Benchmark for (VO)2F4·3H2O (C2/c)

Volume. Calculations give 9.2 Å³/atom with r2SCAN+U+rVV10. Measurements give 9.77 Å³/atom (173 K, diffraction).